First-principles data

r²SCAN shifted to the HSE06 gap predicts that tetragonal Sr2CoH5 in I4mm, No. 107 has a calculated E_onset − Eg of 0.34 eV, a lowest photon energy with direct absorption coefficient α_dir ≥ 10 μm⁻¹ of 1.28 eV, an optical absorption coefficient for vertical transitions at a wavelength of 589 nm of 11 per μm and a photovoltaic efficiency limit of a 0.5 μm film from direct optical transitions of 21.4 %.
r²SCAN+rVV10 predicts that monoclinic K3Y2PuSe6 in C2/m, No. 12 has an E_f of -1.98 eV atom⁻¹.
r²SCAN+rVV10 gives trigonal SrMg2Br6 in P-31m, No. 162 a Bader volume averaged over Sr sites of 19.8 Å^3, a Bader volume averaged over Mg sites of 5.9 Å^3 and a Bader volume averaged over Br sites of 39.0 Å^3.
DFT-r2SCAN predicts that tetragonal CaLaRu2Si2 in P4mm, No. 99 has a Bader volume averaged over Ca sites of 15.1 Å^3, a Bader volume averaged over La sites of 26.0 Å^3, a Bader volume averaged over Ru sites of 19.7 Å^3 and a Bader volume averaged over Si sites of 22.0 Å^3.
DFT-r2SCAN gives the 155Gd Mössbauer effect in orthorhombic Gd2UN4 in Pbam, No. 55 an isomer shift δ at the Gd site referred to a source embedded in SmPd3 of 0.49 mm/s, a nuclear quadrupole coupling constant of gadolinium of -5.14 mm/s, an EFG tensor eigenvalue Vzz for Gd of -11.7 ×10²¹ V/m² and a ηQ(Gd) of 0.05.
r²SCAN+rVV10 gives orthorhombic K2Na(CO3)(HCO3)·2H2O in Pnma, No. 62 a DOS effective mass md* of the conduction band of 0.60 m_e, a conduction-band effective DOS at 300 K of 1.2e+19 cm^-3, an energy distance from the lowest conduction band to the next of 0.76 eV, a hole mass of 20 m_e, a DOS effective mass m*_DOS (holes) of 17 m_e and a valence band effective density of states Nv at 300 K of 1.8e+21 cm^-3.
r²SCAN+U predicts that Fe3(PO4)2·4H2O in P21/c has a calculated smallest direct band-gap energy Eg,dir of 3.50 eV.
r²SCAN+rVV10 predicts that triclinic C28H36N2 in P-1, No. 2 has a conduction-band effective mass of 6.60 m_e.
DFT-r2SCAN gives orthorhombic La8PdIn2 in Immm, No. 71 a cell volume per atom of 32.0 Å³/atom.
r²SCAN+rVV10 gives KNaY2Cl8 in P2/m a conduction-band effective mass of 1.70 m_e.
DFT-r2SCAN predicts that Sc3Ni2RuGa3 in P-62m has a wavelength at the reflectance minimum of 580 nm and a reflectivity at the dip of 43 %.
DFT-r2SCAN gives orthorhombic SrLaAgS3 in Pnma, No. 62 a hole effective mass along the c axis of 0.55 m_e, a hole mass along the b-axis of 1.2 m_e and a hole mass along the a-axis of 1.5 m_e.
DFT-r2SCAN predicts that tetragonal Y2Co4Ge3P in P4mm, No. 99 has a calculated electronic band gap of 0.00 eV.
DFT-r2SCAN predicts that ScCu2Zn in Fm-3m has a Sc 3d orbital occupancy per atom of 2.2, an EF-referenced center of mass of the occupied Sc 3d partial DOS of -2.11 eV, a Cu 3d orbital occupancy per atom of 9.7, an EF-referenced center of mass of the occupied Cu 3d partial DOS of -3.29 eV, a Zn 3d orbital occupancy per atom of 10 and an EF-referenced center of mass of the occupied Zn 3d partial DOS of -7.20 eV.
r²SCAN+U predicts that trigonal AcCoOsO6 in P312, No. 149 has a net magnetic moment μ of 0.22 μB per atom.
r²SCAN+U predicts that Ba2Ce2O5 in C2/m has a DOS effective mass md* of the conduction band of 1.3 m_e, a conduction-band effective DOS at 300 K of 3.6e+19 cm^-3, an E(next same-spin CB) − E(lowest CB) of 0.31 eV, a DOS effective mass m*_DOS (holes) of 23 m_e, a valence band effective density of states Nv at 300 K of 2.7e+21 cm^-3 and a ΔE to next VB (same spin) of 0.00 eV.
r²SCAN+U shifted to the HSE06 gap predicts that TlU3O9 in Cmmm has a lowest photon energy with direct absorption coefficient α_dir ≥ 1 μm⁻¹ of 4.09 eV, a calculated E_onset − Eg of 1.29 eV, a lowest photon energy with direct absorption coefficient α_dir ≥ 10 μm⁻¹ of 4.23 eV, an optical absorption coefficient for vertical transitions at a wavelength of 589 nm of 0.00 per μm and a photovoltaic efficiency limit of a 0.5 μm film from direct optical transitions of 1.2 %.
DFT-r2SCAN predicts that orthorhombic Sr2MgPuS5 in Cmc21, No. 36 has a net magnetic moment μ of 0.44 μB per atom.
DFT-r2SCAN gives monoclinic ZrTi4Ru in C2/m, No. 12 (remark: metallic, and in good metals electrons carry most of the heat) a bulk-to-shear modulus ratio of 2.02, a longitudinal wave velocity of 5.97 km/s, a transverse sound velocity of 3.26 km/s, an average speed of sound of 3.64 km/s, a TD of 419 K and a minimal lattice thermal conductivity (k_min) of 1.0 W/mK.
DFT-r2SCAN gives orthorhombic MnAu2Zn8 in Immm, No. 71 a C11 of 177 GPa, a C12 of 74.8 GPa, a C13 of 102 GPa, a C22 of 108 GPa, a C23 of 88.3 GPa and a C33 of 115 GPa.
r²SCAN+U shifted to the HSE06 gap gives triclinic Li3Mn2Cr2O8 in P-1, No. 2 a long-wavelength index of refraction of 2.13, an ε∞ of 4.54, an index of refraction n for 589 nm light of 2.22, a long-wavelength Δn of 0.129, a birefringence at 589 nm of 0.153 and a lowest photon energy with direct absorption coefficient α_dir ≥ 1 μm⁻¹ of 2.82 eV.
DFT-r2SCAN predicts that the 237Np Mössbauer effect in monoclinic Hg2PdNpO6 in C2/m, No. 12 has a Np IS vs. NpAl2 of -56 mm/s.
r²SCAN+rVV10 shifted to the HSE06 gap predicts that monoclinic C22H27Cl2NPb in C2, No. 5 has a lowest photon energy with direct absorption coefficient α_dir ≥ 1 μm⁻¹ of 5.22 eV, a calculated E_onset − Eg of 0.05 eV, a lowest photon energy with direct absorption coefficient α_dir ≥ 10 μm⁻¹ of 5.26 eV, an optical absorption coefficient for vertical transitions at a wavelength of 589 nm of 0.00 per μm and a photovoltaic efficiency limit of a 0.5 μm film from direct optical transitions of 0.0 %.
r²SCAN+rVV10 gives monoclinic Y2AtBr2 in C2/m, No. 12 a DOS effective mass m*_DOS (holes) of 11 m_e, a valence band effective density of states Nv at 300 K of 9.4e+20 cm^-3 and an energy spacing of the two uppermost valence bands of 0.20 eV.
DFT-r2SCAN gives fluorite-type PtAl2 in Fm-3m an E_f of -0.97 eV atom⁻¹. Experiment gives it a formation enthalpy of -252 kJ/mol (quoted from the de Boer and Pretorius compilations).
DFT-r2SCAN predicts that cubic LiTaFeGe in F-43m, No. 216 has a cell volume per atom of 12.6 Å³/atom.
DFT-r2SCAN gives tetragonal Pd5PtCu4 in P4/mmm, No. 123 a DOS at EF of 0.79 per eV per atom.
r²SCAN shifted to the HSE06 gap gives orthorhombic KMnScS3 in Cmcm, No. 63 a long-wavelength index of refraction of 2.29, an ε∞ of 5.23, an index of refraction n for 589 nm light of 2.45, a long-wavelength Δn of 0.258, a birefringence at 589 nm of 0.377 and an Abbe number of 8.5.
DFT-r2SCAN gives tetragonal CaNiGe in I41md, No. 109 an E_f of -0.54 eV atom⁻¹.
r²SCAN+rVV10 gives monoclinic C10H10CoN12O2 in P21/c, No. 14 a magnitude of CQ(O) of 7.57 MHz and a frequency of the uppermost O NQR line of 2.09 MHz.
DFT-r2SCAN gives RbIn(SeO4)2 in R-3 a Bader volume averaged over Rb sites of 27.6 Å^3, a Bader volume averaged over In sites of 11.4 Å^3, a Bader volume averaged over Se sites of 8.4 Å^3 and a Bader volume averaged over O sites of 16.7 Å^3.
DFT-r2SCAN gives orthorhombic Yb4Ge3O9F6 in Cmcm, No. 63 an E_f of -3.09 eV atom⁻¹.